Simulation summary

- KZrSbO5 [C2/c]: SevenNet-l3i5 (machine-learned potential) (remark: without LO-TO splitting) highest-frequency Γ mode without LO–TO splitting 808 cm⁻¹
- Ge7STe6 [R-3m]: r2SCAN density ρ 6.064 g/cm^3, mean nearest-neighbour distance 2.933 Å, unit-cell parameter a 4.171 Å, lattice parameter c 71.21 Å, avg. NN distance at the Ge site (6 neighbors) 2.947 Å
- Ba2CrTaSO5 [I4mm]: PBEsol (remark: not the ground state) B0 125 GPa
- AlB2-type scandium diboride: PET-OMat-S (machine-learned potential) lowest q = 0 optical phonon frequency ν_opt (minus sign if imaginary) 413.4 cm⁻¹
- CsKScInCl6 [R3]: r2SCAN+rVV10 mixing energy relative to Cs2ScInCl6 and K2ScInCl6 in the R-3 structure 5.994 meV per atom
- ScFePt2 [C2/m]: PBEsol net spin moment 0.69 Bohr magnetons per atom
- AgCuS [P63/mmc]: PET-OMat-S (machine-learned potential) mean atomic volume 16.8 A^3/atom [measured: AgCuS (Pmc21): volume = 17.58 Å³/atom (13 K, diffraction)]
- Sr2AuAs [Fm-3m]: WC mean atomic volume 26.5 A^3/atom
- Ta5Mo2 [R-3m]: HSE06 formation energy -0.14 eV atom⁻¹
- V3N [P6_322]: PBEsol formation energy -0.79 eV atom⁻¹
- Li2InAlSe3S [P1]: vdW-DF2 mean atomic volume 25.7 A^3/atom
- InSnSb [P3m1], +1.5% [0001] uniaxial strain: r2SCAN unit-cell parameter a 4.315 Å, lattice parameter c 5.525 Å, density ρ 6.621 g/cm^3, mean nearest-neighbour distance 3.023 Å, shortest center-to-vertex distance in the Sn coordination polyhedron 2.976 Å, longest Sn bond length in the first coordination shell 3.208 Å
- InGaAl4P2Sb4 [Cm]: GAM Vickers hardness (empirical model) 5.024 GPa, aggregate compressional wave velocity VP 4.777 km s⁻¹, isotropic aggregate VS 2.834 km s⁻¹, Debye temperature from elastic constants 307.3 K
- V5Cu [Cmmm]: r2SCAN mean atomic volume 13.0 A^3/atom
- CaYIr2Ga [Imm2], [001]–[100] shear strain: +1.5%: optB88-vdW N(E) within ~0.2 eV of EF 0.542 states/eV per atom
- ordered Nb0.5Ta1.5Si [Fmm2]: PET-OMat-S (machine-learned potential) G_Hill 108.6 GPa, VRH Young's modulus 278.0 GPa, VRH Poisson's ratio 0.280, aggregate compressional wave velocity VP 5.499 km s⁻¹, isotropic aggregate VS 3.040 km s⁻¹, Debye temperature from elastic constants 397.8 K
- BeCd2Te3 [P3m1], (0001)-plane biaxial strain: +1.2%: mBEEF mean atomic volume 31.4 A^3/atom
- LiAgPb2I6 [R3], under 2 GPa: r2SCAN mean atomic volume 35.3 A^3/atom
- HfZrPtTe6 [Cm]: HSE06 calculated electronic band gap 0.42 eV
- half-Heusler TiCoAs: PBEsol formation energy -0.88 eV atom⁻¹
- Ta2VC2 [R-3m]: HSE06 formation energy -0.68 eV atom⁻¹
- iron diboride [P6_3/mmc]: r2SCAN N(E) within ~0.2 eV of EF 0.418 states/eV per atom
- NiAs-type magnesium telluride [P6_3/mmc]: r2SCAN lowest q = 0 optical phonon frequency ν_opt (minus sign if imaginary) 92.73 cm⁻¹, ⟨ε∞⟩ 7.589, orientationally averaged refractive index in the long-wavelength limit 2.755, ne − no 0.012
- BiSc2AlN4 [Pmmm]: HSE06 (remark: without LO-TO splitting) highest-frequency Γ mode without LO–TO splitting 627 cm⁻¹
- HgGa4P4Se [R3m], (0001)-plane biaxial strain: -0.75%: r2SCAN energy difference ΔE with respect to the unstrained lattice 1.282 meV per atom, mean in-plane normal stress in the tension-positive convention -1.291 GPa
- KTlGeCl6 [F-43m]: r2SCAN (remark: without LO-TO splitting) highest-frequency Γ mode without LO–TO splitting 314 cm⁻¹
- TaRu3AlZn [I4/mmm]: HSE06 (remark: doubtful) mixing energy relative to TaRu3Al2 and TaRu3Zn2 in the P4/mmm structure 11.80 meV per atom
- CaYIr4 [F-43m], +1% biaxial strain in the (001) plane: HISS lowest q = 0 optical phonon frequency ν_opt (minus sign if imaginary) -44.93 cm⁻¹
- SrCaPBr [R3m]: mBEEF mean atomic volume 30.3 A^3/atom
- ordered Zr0.75Ti0.25O2 [P-43m]: r2SCAN mean atomic volume 10.9 A^3/atom
- orthorhombic platinum monosilicide, (100)-plane biaxial strain: +1.5%: HSE06 mean atomic volume 15.2 A^3/atom [measured: unstrained PtSi (Pnma): volume = 14.95 Å³/atom (diffraction)]
- scandium(III) phosphate [P2_1/c]: PBEsol calculated minimum direct band gap 3.191 eV